Zr<sub>6</sub>PtPd (Pm-3) by PBEsol+DMFT => largest long-lived d-shell local moment in the paramagnetic state 0.015 μ_B, largest instantaneous d-shell moment m<sub>inst</sub> 0.839 μ_B, quasiparticle mass enhancement 1.002
Fe<sub>3</sub>CuSb<sub>4</sub>Te<sub>4</sub> (Pm) by DFT (PBEsol) (remark: not the ground state) => DOS near E<sub>F</sub> (about ±0.4 eV) 0.852 states/eV per atom, spin polarization near the Fermi level -54.44 %, highest spin moment of any atom 2.338 μ_B
Ta<sub>2</sub>WFe (P4/mmm) by HSE12s => net magnetic moment μ 0.35 μB per atom
Rh<sub>3</sub>Ir (I4/mmm) by LDA (VWN) => theoretical electronic band gap 0.00 eV
CuAgSc2S4 (I-4), 1 + 1 superlattice by DFT (PBEsol) => strong-absorption onset (α = 10 μm⁻¹) 2.044 eV, optical reflectivity at a wavelength of 589 nm 35.92 %, index of refraction at 589 nm 3.888, imaginary part of the refractive index at 589 nm 0.614, index of refraction at 193 nm 1.853, imaginary part of the refractive index at 193 nm 1.431
TiPt4 (R-3m) by DFT (PBEsol) => theoretical electronic band gap 0.00 eV
Sc<sub>2</sub>CoNiZn<sub>2</sub> (Pmma), superlattice period 1 + 1 by DFT (r2SCAN) => V/N 14.8 A^3/atom
GdH<sub>3</sub> (P6<sub>3</sub>/mmc) by LDA+U+SOC => theoretical electronic band gap 0.00 eV [experiment: GdH3 (P-3c1): optical gap = 2.55 eV (at an unstated temperature, by optical transmission, on a film)]
TiNi<sub>2</sub>Al<sub>2</sub> (R3m) by EAM (force field) => bulk modulus B<sub>0</sub> 88 GPa
Ti<sub>3</sub>GeN (Cmcm) by DFT (r2SCAN) => DOS near E<sub>F</sub> (about ±0.4 eV) 0.518 states/eV per atom
Pd<sub>2</sub>AlCu (Pmma), superlattice period 2 + 2 by SG4 => V/N 13.4 A^3/atom
MgZnSn<sub>2</sub>Sb<sub>4</sub> (I-4), superlattice period 1 + 1 by DFT (r2SCAN) => directionally averaged hole effective mass (harmonic mean) 0.091 m₀
SrMg<sub>2</sub>As<sub>2</sub> (I4/mmm) by DFT-LDA (remark: doubtful: it includes the strain energy of another functional's geometry) => ΔE<sub>f</sub> -0.87 eV atom⁻¹
Hf<sub>3</sub>Zr<sub>3</sub>PtPd (R-3), superlattice period 2 + 2 by DFT (r2SCAN) => DOS near E<sub>F</sub> (about ±0.4 eV) 0.979 states/eV per atom
Hg<sub>2</sub>ZnCdS<sub>4</sub> (Cm), superlattice period 1 + 1 by PET-MAD-S 1.6 (machine-learned potential) => isotropic shear modulus μ (Hill approximation) 17.55 GPa, E<sub>Hill</sub> 47.97 GPa, ω<sub>max</sub>(Γ) of the simulation cell 312.6 cm^-1, Poisson's ratio (Voigt–Reuss–Hill average) 0.367, v<sub>L</sub> (polycrystal) 3.702 km/s, transverse elastic wave velocity in the polycrystal 1.699 km/s
HfZrB4 (P6/mmm), 1 + 1 superlattice by optB88-vdW => bulk modulus B<sub>0</sub> 245 GPa
HfZrSiGeSe8 (P2), 2 + 2 superlattice by DFT (PBEsol) => DOS near E<sub>F</sub> (about ±0.4 eV) 0.240 states/eV per atom
FrCsPtH<sub>2</sub> (I4mm), superlattice period 1 + 1 by DFT (r2SCAN) => V/N 27.1 A^3/atom
YGe2 (C2/m) by DFT (r2SCAN) => DOS near E<sub>F</sub> (about ±0.4 eV) 0.418 states/eV per atom
SiS2, sheet, two layers, turned 180°, S over a deeper S by DFT-LDA => E<sub>vac</sub> − E<sub>VBM</sub> 6.59 eV
PdCd<sub>2</sub>Cu<sub>2</sub>Au<sub>2</sub> (Pmm2), superlattice period 1 + 1 by rSCAN (remark: doubtful: it includes the strain energy of another functional's geometry) => ΔE<sub>f</sub> -0.08 eV atom⁻¹
MgTiIrZn (F-43m) by DFT (PBEsol) => optical reflectivity at a wavelength of 589 nm 57.73 %, index of refraction at 589 nm 3.316, imaginary part of the refractive index at 589 nm 3.571, index of refraction at 193 nm 1.093, imaginary part of the refractive index at 193 nm 2.054
Pd<sub>4</sub>Ag<sub>2</sub>ZnHg (P4/mmm), superlattice period 1 + 1 by MACE-MPA-0 (machine-learned potential) => isotropic shear modulus μ (Hill approximation) 33.08 GPa, E<sub>Hill</sub> 90.63 GPa, single-crystal elastic constant C11 156.8 GPa, single-crystal elastic constant C12 74.28 GPa, single-crystal elastic constant C13 113.7 GPa, single-crystal elastic constant C33 135.3 GPa
IrPb2 (Fm-3m) by DFT (PBEsol) => DOS near E<sub>F</sub> (about ±0.4 eV) 0.443 states/eV per atom
CsCl-type CoAl by AM05 (remark: doubtful: the average over energy may be far from the value at the Fermi level itself, and can even change the other way) => DOS near E<sub>F</sub> (about ±0.4 eV) 0.509 states/eV per atom
LiLaCu2P2 (P-3m1) by AM05 => V/N 15.6 A^3/atom
Hf<sub>3</sub>Zr<sub>3</sub>Pt<sub>4</sub>Ni<sub>2</sub> (P-1), superlattice period 2 + 2 by SevenNet-l3i5 (machine-learned potential) => V/N 18.3 A^3/atom
ZrNbMo2SiGe (P21), 2 + 2 superlattice by PET-MAD-S 1.6 (machine-learned potential) => ΔE<sub>f</sub> -0.59 eV atom⁻¹
BaAuGa (Pnma) by hybrid DFT (HSE06) => V/N 26.2 A^3/atom
ZrTiSi<sub>2</sub> (Pmn2<sub>1</sub>) by DFT (r2SCAN) => ΔE<sub>f</sub> -0.88 eV atom⁻¹
NbCrB<sub>3</sub> (Amm2), superlattice period 1 + 1 by SevenNet-l3i5 (machine-learned potential) => Debye temperature from elastic wave velocities 699.6 K
VMoGe4 (Cmmm), 1 + 1 superlattice by PET-MAD-S 1.6 (machine-learned potential) => bulk modulus B<sub>0</sub> 150 GPa